Simulation summary

r2SCAN gives NbWO5 (space group I4mm) (at 6 GPa) a density of states within about 0.2 eV of the Fermi energy of 0.259 states/eV per atom.

PBE predicts that NbMo (space group R-3m) has a density of states within about 0.2 eV of the Fermi energy of 0.861 states/eV per atom and a mean magnitude of the group velocity on the Fermi surface of 6.036 10⁵ m/s.

r2SCAN predicts that a 2D form of PtS2 (platinum(IV) sulfide) has an EA of 4.63 eV.

PET-OMAD-S (machine-learned potential) gives epsilon-gallium(II) selenide (remark: doubtful: it includes the strain energy of another functional's geometry) a heat of formation of -0.55 eV atom⁻¹. Measurements on it find a formation enthalpy of -159 kJ/mol (298 K).